tetragonal AlIrRuTi (space group P4mm, no. 99), under uniaxial strain of +2% in the [110] direction, other dimensions fixed by GGA-PBE -> energy relative to the unstrained structure 6.228 meV per atom, longitudinal stress in uniaxial tension (+) or compression (−) 6.972 GPa
monoclinic NiPtRu2 (space group C2/m, no. 12) by GGA-PBE -> average volume per atom 13.6 Å³/atom
tetragonal TaAlSn2O6 (space group P4/mmm, no. 123) by LDA -> ΔH_f -2.51 eV/atom
monoclinic Ga4PAsSb2 (space group Cm, no. 8) by LDA -> calculated band gap 0.00 eV
α-Ti (space group P63/mmc), +0.75% uniaxial strain along [0001] by PET-OMAD-S (machine-learned potential) -> lowest q = 0 optical phonon frequency ν_opt (minus sign if imaginary) 133.3 cm⁻¹
B1 zinc sulfide by RPBE -> density of electronic states g(E) within roughly 0.2 eV on either side of the Fermi level 0.089 states/eV per atom
trigonal PbCd3S3Se (space group P3m1, no. 156), cell parameters taken from Cd3HgS3Se by GGA-PBE -> hole conductivity effective mass (directional harmonic mean) 1.075 m_e
orthorhombic RuAsP (space group Pmn2_1, no. 31) by GGA-PBE (remark: doubtful) -> low-frequency dielectric constant 34.9
trigonal HgCdTe2 (space group P3m1, no. 156), pressurized to 4 GPa by GGA-PBEsol -> average volume per atom 31.6 Å³/atom
tetragonal Bi2MnO4 (space group P4/ncc, no. 130) by PBE+U -> unit-cell parameter a 8.873 angstrom, lattice constant c 5.975 angstrom
InAlAsSb (space group P3m1) by GGA-PBEsol (remark: without LO-TO splitting) -> top zone-centre optical mode 335 cm⁻¹
TiHfO4 (space group Cmmm), -1.6% biaxial strain in the (001) plane by LDA -> hole conductivity effective mass (directional harmonic mean) 1.807 m_e, energy relative to the unstrained structure 7.800 meV per atom, mean in-plane stress (negative in compression) -6.802 GPa
Ca2NH (space group P-6m2), at 6 GPa by GGA-PBEsol -> hole conductivity effective mass (directional harmonic mean) 1.325 m_e
orthorhombic Hg3Mg2Te5 (space group Imm2, no. 44), sheared by +2.25% between the [100] and [010] axes by GGA-PBEsol -> average nearest-neighbour interatomic distance 2.798 angstrom, shortest Te–neighbor distance in the first coordination shell 2.786 angstrom, longest Te–neighbour distance in the first coordination sphere 2.827 angstrom
CaCuOS (space group Pmmm) by GGA-PBEsol -> mean Fermi velocity ⟨v_F⟩ 5.789 10⁵ m/s
rhombohedral BiFeO3 (space group R3c) by PBE+U -> largest single-site spin moment (m_max) 4.124 μ_B; vs experiment: ordered moment 4.11 μB (rhombohedrally distorted perovskite, single crystal, for Fe)
tetragonal PdCo4Mn5 (space group P4/mmm, no. 123) by revTPSS (remark: doubtful: it includes the strain energy of another functional's geometry) -> ΔH_f -0.08 eV/atom
orthorhombic NiCoFe (space group Pmm2, no. 25) by EAM (force field) -> bulk modulus B 153 GPa; vs experiment: NiCoFe (alloy, Fm-3m): bulk modulus 177 GPa (from single-crystal sound velocities)
alpha-GaAsO4 (space group P3121) by GGA-PBE -> ΔH_f -1.41 eV/atom; vs experiment: formation enthalpy -240.6 kcal/mol, or -1.739 eV/atom (298 K)
orthorhombic ZnHg2MgO4 (space group Pmmm, no. 47) by GGA-PBE -> average volume per atom 13.0 Å³/atom
hexagonal LiNa3S4 (space group P-6m2, no. 187), uniaxial strain ε = -2% along [0001] by GW (G0W0 from PBE) -> calculated min. direct gap 2.898 eV
L12 FeNi3, cell parameters taken from Ni3Al by GGA-PBEsol -> average nearest-neighbour interatomic distance 2.488 angstrom, average distance from the Fe site to its 12 nearest neighbors 2.488 angstrom
orthorhombic GeSc2SeTe3 (space group Imm2, no. 44), pressurized to 1 GPa by LDA (remark: doubtful: the gap is so narrow that the bands may be crossed or inverted) -> calculated min. direct gap 0.179 eV
In2Ga2Se3Te, sheet, +3% biaxial strain in its plane by HSE06@PBE -> calculated band gap 1.75 eV